Crystal, Symmetry, System, Functional, Remark, ΔEf [eV/atom], measured
monoclinic Al1 Ga2 P3 Si3, "Cm, No. 8", -, DFT (PBEsol), -, -0.28, -
monoclinic Bi2 Ge2 O7, "C2/m, No. 12", -, r2SCAN+D3(BJ), -, -1.61, -
tetragonal intermetallic Fe3CoPtNi, "P4mm, No. 99", -, PET-OMat-S (machine-learned potential), -, -0.07, -
tetragonal AuAlTe2 (gold aluminum telluride), "I-42d, No. 122", -, WC, doubtful: it includes the strain energy of another functional's geometry, -0.23, -
HfPtCuIn, F-43m, -, TM, doubtful: it includes the strain energy of another functional's geometry, -0.58, -
rhombohedral Pd3AuBi2Sb6 (palladium gold bismuth antimonide), "R-3, No. 148", -, HSE06 hybrid DFT, doubtful: it includes the strain energy of another functional's geometry, -0.31, -
orthorhombic Cs2P3 (cesium phosphide), "Fmmm, No. 69", -, PET-OMat-S (machine-learned potential), -, -0.50, -
tetragonal intermetallic Sr3MgIn2, "P4/mmm, No. 123", -, HSE06 hybrid DFT, doubtful: it includes the strain energy of another functional's geometry, -0.32, -
Heusler ScCu2Ga, Fm-3m, -, WC, doubtful: it includes the strain energy of another functional's geometry, -0.42, -
monoclinic Ge2 S1 Se1 Sn2 Te2, "Pm, No. 6", -, DFT (PBEsol), -, -0.26, -
TiTcCoSn, F-43m, -, r2SCAN meta-GGA, -, -0.31, -
γ-caesium lead triiodide, -, -, r2SCAN meta-GGA, -, -1.36, formation enthalpy -538.9 kJ/mol (solution calorimetry in DMSO)
Sr2AgSbO6, I4/m, -, MACE-MPA-0 (machine-learned potential), -, -1.85, -
cubic Cr23C6 (chromium carbide), "Fm-3m, No. 225", -, SCAN, doubtful: it includes the strain energy of another functional's geometry, -0.06, formation enthalpy -327 kJ/mol (298 K)
NbCo3Al2, P4/mmm, -, DFT-LDA, doubtful: it includes the strain energy of another functional's geometry, -0.52, -
tetragonal Ba2IrO4 (barium iridium oxide), "I4/mmm, No. 139", -, DFT (PBEsol), -, -2.00, -
Sc2Ni, Fd-3m, -, r2SCAN meta-GGA, -, -0.34, -
orthorhombic iridium monoboride, "Pnma, No. 62", -, DFT-LDA, doubtful: it includes the strain energy of another functional's geometry, -0.19, -
monoclinic Ge3 Ni1 Pd3 Si1, "Pm, No. 6", -, r2SCAN meta-GGA, -, -0.40, -
orthorhombic intermetallic RuCo4NiCu2, "Immm, No. 71", -, SevenNet-l3i5 (machine-learned potential), -, 0.14, -
trigonal intermetallic RhCo3Ni2, "P3m1, No. 156", -, SevenNet-l3i5 (machine-learned potential), -, 0.02, -
tetragonal intermetallic Ti8In, "I4/mmm, No. 139", -, HSE06 hybrid DFT, doubtful: it includes the strain energy of another functional's geometry, -0.05, -
monoclinic Ni2 S1 Se2 Sn1, "C2/m, No. 12", -, DFT (PBEsol), -, -0.37, -
monoclinic PbMn2I6 (lead manganese iodide), "C2/m, No. 12", "ultrathin sheet, 1 layer", r2SCAN+rVV10, -, -0.99, -
monoclinic Ga1 Ge1 N1 Sr2, "P2_1/m, No. 11", -, SCAN, doubtful: it includes the strain energy of another functional's geometry, -0.76, -
rhombohedral As1 In1 Te1 Zn1, "R3m, No. 160", -, MS0, doubtful: it includes the strain energy of another functional's geometry, -0.35, -
orthorhombic intermetallic CrIrCo2, "Cmcm, No. 63", -, PET-OMat-S (machine-learned potential), -, -0.10, -
tetragonal KInTe2 (potassium indium telluride), "I4/mcm, No. 140", -, HSE06 hybrid DFT, -, -0.84, -
hexagonal As1 Cu1 Nb6 P1, "P-6, No. 174", -, DFT (PBEsol), -, -0.41, -
orthorhombic Cd2 S1 Te3 Zn2, "Cmm2, No. 35", -, DFT (PBEsol), -, -0.42, -
monoclinic Al2 S2 Se1, "Cc, No. 9", -, rev-vdW-DF2, doubtful: it includes the strain energy of another functional's geometry, -1.08, -
Ga2AlAs3, Cc, -, r2SCAN+D3(BJ)+SOC, doubtful: it includes the strain energy of another functional's geometry, -0.48, -